Computed values

HSE06 hybrid DFT predicts that Pd<sub>4</sub>Ag<sub>5</sub> (space group Immm, no. 71) (ε<sub>biax</sub> = -1.5% in the (100) plane) has a mean atomic volume of 16.1 Å^3/atom.
r2SCAN meta-GGA gives Cs<sub>3</sub>Au<sub>2</sub>I (space group P4/mmm, no. 123) a mean atomic volume of 42.6 Å^3/atom.
PET-OMAD-S (machine-learned potential) gives YScC<sub>3</sub>N<sub>6</sub> (space group Cm, no. 8) a mean atomic volume of 11.6 Å^3/atom.
LAK predicts that CaYSe<sub>2</sub> (space group R-3m, no. 166) has a mean atomic volume of 25.5 Å^3/atom.
DFT (PBEsol) predicts that ZrHf<sub>2</sub>S (space group Cmcm, no. 63) has a mean atomic volume of 18.4 Å^3/atom.
Experiment gives unstrained SeO2 (P42/mbc) a volume of 14.65 Å³/atom (173 K, diffraction). r2SCAN+D3(BJ) gives gamma-selenium(IV) oxide (space group Pmc2<sub>1</sub>, no. 26) (ε<sub>biax</sub> = -2% in the (001) plane) a mean atomic volume of 13.7 Å^3/atom.
DFT (PBEsol) predicts that YTiZr<sub>6</sub> (space group P-6m2, no. 187) has a mean atomic volume of 22.5 Å^3/atom.
r2SCAN meta-GGA predicts that La<sub>4</sub>PdPt<sub>3</sub>Si<sub>4</sub> (space group C2, no. 5) (ε<sub>biax</sub> = +1% in the (001) plane) has a mean atomic volume of 22.5 Å^3/atom.
rev-vdW-DF2 gives NbP<sub>6</sub>O<sub>12</sub> (space group R-3, no. 148) (ε<sub>biax</sub> = +2.4% in the (0001) plane) a mean atomic volume of 15.1 Å^3/atom.
DFT (PBEsol) gives Sn13C (space group Imm2) a mean atomic volume of 31.5 Å^3/atom.
GFN1-xTB (tight binding) gives Zr<sub>3</sub>TiSe<sub>8</sub> (space group Immm, no. 71) a mean atomic volume of 24.3 Å^3/atom.
When ZrCo2Sn (Fm-3m) is measured, the volume is 15.13 Å³/atom (diffraction). DFT (PBEsol) gives Heusler ZrCo<sub>2</sub>Sn (space group Fm-3m, no. 225) a mean atomic volume of 14.9 Å^3/atom.
r2SCAN meta-GGA predicts that InAl3N2As2 (space group Cm) (at 1.5 GPa) has a mean atomic volume of 16.7 Å^3/atom.
OFR2 gives Mn<sub>2</sub>Ir<sub>3</sub>Zn (space group P4/mmm, no. 123) (remark: not the ground state; doubtful: it relaxed to a cell whose proportions differ from the given one's by over 8%) a mean atomic volume of 13.4 Å^3/atom.
SevenNet-0 (machine-learned potential) gives Y<sub>5</sub>Ti<sub>3</sub>N<sub>8</sub> (space group R-3m, no. 166) (C2/m-ordered, unlike-pair fraction 50%) a mean atomic volume of 12.6 Å^3/atom.
MEAM (force field) predicts that Ni<sub>2</sub>Fe<sub>2</sub>Co<sub>3</sub> (space group R3m, no. 160) has a mean atomic volume of 11.3 Å^3/atom.
SevenNet-0 (machine-learned potential) predicts that SrCd<sub>2</sub>P<sub>2</sub> (space group P-3m1, no. 164) has a mean atomic volume of 24.5 Å^3/atom.
DFT (PBEsol) predicts that NiCu6Al7 (space group P2/m) has a mean atomic volume of 12.7 Å^3/atom.
EAM (force field) predicts that Ta<sub>6</sub>AgAu (space group P4/mmm, no. 123) has a mean atomic volume of 18.3 Å^3/atom.
GFN1-xTB (tight binding) predicts that Si<sub>5</sub>C (space group P2/m, no. 10) (ε<sub>biax</sub> = -0.75% in the (001) plane) has a mean atomic volume of 17.7 Å^3/atom.
r2SCAN meta-GGA predicts that SrMoO3 (space group Imma) (+0.8% biaxial strain in the (001) plane) has a mean atomic volume of 12.6 Å^3/atom.
SevenNet-0 (machine-learned potential) gives MgSc<sub>2</sub>GeO<sub>6</sub> (space group P-6m2, no. 187) a mean atomic volume of 11.6 Å^3/atom.
MACE-MPA-0 (machine-learned potential) gives InGa<sub>5</sub>P<sub>2</sub>Sb<sub>4</sub> (space group P3m1, no. 156) (3 GPa) a mean atomic volume of 26.4 Å^3/atom.
r2SCAN meta-GGA gives CsCu2P (space group I41/amd) a mean atomic volume of 30.0 Å^3/atom.
r2SCAN meta-GGA predicts that Cu<sub>2</sub>ZnGeSTe<sub>3</sub> (space group Cm, no. 8) (ε<sub>biax</sub> = +2.4% in the (001) plane) has a mean atomic volume of 25.3 Å^3/atom.
HSE06+D3(BJ) gives In<sub>4</sub>Te<sub>2</sub>SeS (space group R3m, no. 160) a mean atomic volume of 30.0 Å^3/atom.
HSE06 hybrid DFT gives Hf5C4P (space group Immm) a mean atomic volume of 13.6 Å^3/atom.
MACE-MPA-0+D3(BJ) (machine-learned potential) gives Th<sub>2</sub>NAsO (space group P3m1, no. 156) a mean atomic volume of 19.5 Å^3/atom.
DFT (PBEsol) gives PtCo<sub>4</sub>Ni<sub>3</sub> (space group Pmm2, no. 25) (ε<sub>biax</sub> = -2% in the (010) plane) a mean atomic volume of 10.9 Å^3/atom.
MACE-MPA-0 (machine-learned potential) predicts that Nb<sub>2</sub>RuIrO<sub>8</sub> (space group Imm2, no. 44) (ε<sub>biax</sub> = +1.5% in the (001) plane) has a mean atomic volume of 11.8 Å^3/atom.
HSEsol predicts that Ti<sub>4</sub>CoAg<sub>8</sub>Al<sub>3</sub> (space group P4/mmm, no. 123) (8 GPa) has a mean atomic volume of 15.2 Å^3/atom.
DFT (PBEsol) gives CrPt (space group Pmma, no. 51) a mean atomic volume of 13.3 Å^3/atom.